Computed values

When the (10-10) surface of wurtzite GaP (P63mc) (10.1 Å film) is calculated with PBE+D3(BJ), the ionization energy is 5.2 eV. Measurements on GaP (F-43m) find an ionisation energy of 5.86 eV.
We ran r²SCAN on Ga3Sb2P (Imm2) and found that its heat of formation is -0.3 eV/atom.
When the (0001) surface of Ni3Ti-type TiPd3 (6.8 Å film) is calculated with GGA-PBE, the work function is 4.9 eV.
We ran HSE06@PBE on In3Ga3S2Se4 (Cm) and found that its calculated band gap E_g is 1.4 eV.
When the (0001) surface of β-Si3N4 (4.4 Å film) is calculated with PBE0@PBE, the electron affinity χ is 3.8 eV. Experiment gives Si3N4 (amorphous) an electron affinity of 2 eV.
We ran GGA-PBEsol on an isolated sheet of ordered SnPtSe3.5S0.5 (remark: doubtful: the reference from which the result counts may be unsound) and found that its ionization energy is 5.4 eV.
When neutral antisite Ru on the Ir sublattice (site 3 of 3) in Ru-Ir compound Ru3Ir5 (Amm2) (32-atom cell, Ir-rich) is calculated with SCAN (remark: doubtful: it includes the strain energy of another functional's geometry), the E_f is -0.1 eV.
When the (10-10) surface of AlInO3 (aluminum indium oxide) (P6_3/mmc) (8.5 Å film) is calculated with rev-vdW-DF2, the ionization energy is 5.9 eV.
We ran HSE03 on a neutral O vacancy (next to 3 In and 1 Mg) in ordered Mg0.5Cd0.5In2O4 (F-43m) (28-atom cell) and found that its calculated largest E_g near the Fermi energy is 1.125 eV and its calculated energy of the lowest unoccupied state relative to the highest occupied state is 1.125 eV.
When the (0 1 0) surface of TiIrO4 (titanium iridium oxide) (Cmmm) (9.7 Å film) is calculated with GGA-PBE, the density of states N(E) averaged over approximately E_F ± 0.2 eV is 0.507 states/eV per atom.
We ran PBE+D3(BJ) on Ta2ZnS4 (tantalum zinc sulfide) (P-3m1) and found that its mean atomic volume is 17 Å³ per atom.
When GaAl5As3P3 (Pmm2) is calculated with LDA, the heat of formation is -0.5 eV/atom.
When the (0 1 0) surface of CaMgSi (calcium magnesium silicide) (Pnma) (8.8 Å film) is calculated with GGA-PBEsol, the ionization energy is 3.3 eV.
We ran HSE06+D3(BJ) on the (1 1 0) surface of zinc-blende CuI (6.3 Å film) and found that its calculated direct gap E_g,dir is 2.685 eV. As measured, bulk CuI (sphalerite, F-43m) has a band gap of 2.95 eV (298 K, direct).
When Ba2AlNbO6 (Pmm2) is calculated with GGA-PBE, the mean atomic volume is 13 Å³ per atom.
When the (0 0 1) surface of molybdomenite (PbSeO3) (6.4 Å film) is calculated with PET-OMAD-S (machine-learned potential), the surface energy per unit area is 0.1 J m-2.
We ran SCAN on CaCu5-type LaNi5 (P6/mmm) and found that its magnetic moment is 0.3 μ_B/atom.
When a neutral La vacancy in La2O3 (lanthanum oxide) (P6/mmm) (under +2% of biaxial strain in the (0001) plane, 30-atom cell) is calculated with AM05 (remark: doubtful: the moment doesn't fit the electron count, so bands are partly filled on this k-mesh), the cell spin magnetic moment is 1.91 μB and the maximum atom-resolved spin moment is 0.126 μB.
When an isolated sheet of Mo3SSe4Te (Cm) (1 layer) is calculated with PBE+D3(BJ) (remark: doubtful), the ionization energy is 5.5 eV.
We ran HSE06@PBE on a (110) film of MgSiN2 (about 10 Å thick (on the ordered crystal's own axes), with Hg for the outermost Mg) and found that its calculated band gap E_g is 3.4 eV.
When FeSi-type RuSi (P213) is calculated with r²SCAN (remark: doubtful: it includes the strain energy of another functional's geometry), the heat of formation is -0.7 eV/atom. In experiments on RuSi (phase not stated), the formation enthalpy is -67 kJ/mol, or -0.347 eV/atom (298 K).
When the (1 1 0) surface of zinc-blende BeS (F-43m) (5.2 Å film) is calculated with GGA-PBE, the calculated direct gap E_g,dir is 2.528 eV.
When a slab model of the (010) surface of W-Mo compound WMo2 (about 9 Å thick ({110} on the underlying cubic axes), with Re for the outermost Mo) is calculated with vdW-DF, the density of states N(E) averaged over approximately E_F ± 0.2 eV is 0.977 states/eV per atom.
We ran GGA-PBE on Sc replacing Ti in Ti-Ta-Al compound TiTaAl6 (P4/mmm) (under +1% of biaxial strain in the (001) plane, 1 in 4) and found that its substitutional energy is 0.2 eV.
We ran GGA-PBEsol on the Fe-Co compound Fe3Co (Pmma) and found that its magnetic moment is 2.3 μ_B/atom. As measured, Fe3Co (phase not stated) has a saturation moment per atom of 2.5 μB (approximate peak value of Fe-Co alloys near this composition).
When the (1 1 0) surface of B1 CaTe (11.1 Å film) is calculated with WC (remark: doubtful: it includes the strain energy of another functional's geometry), the surface energy per unit area is 0.7 J m-2.
We ran GGA-PBE on the (11-20) surface of In2NSb (R3m) (5.8 Å film) and found that its density of states N(E) averaged over approximately E_F ± 0.2 eV is 0.213 states/eV per atom.
We ran BLYP on the (0 1 0) surface of CoAuSi2 (cobalt gold silicide) (Pmn2_1) (11.0 Å film) and found that its work function is 4.5 eV.
We ran r²SCAN on the (0 1 0) surface of Li2PdO2 (lithium palladium oxide) (Immm) (3.8 Å film) and found that its electron affinity χ is 2.2 eV.
When an isolated sheet of gamma-GaSe (3 layers) is calculated with PBE+D3(BJ) (remark: doubtful), the ionization energy is 5.3 eV. In the lab, GaSe (P-6m2) shows an ionisation energy of 5.4 eV (ultraviolet photoemission in ultrahigh vacuum).
We ran GGA-PBEsol on the (0001) surface of ilmenite NiTiO3 (R-3) (13.6 Å film) and found that its calculated band gap E_g is 0.0 eV.
When the (1 0 0) surface of γ-CuTi-type TiAg (7.2 Å film) is calculated with GGA-PBEsol, the surface energy per unit area is 1.8 J m-2.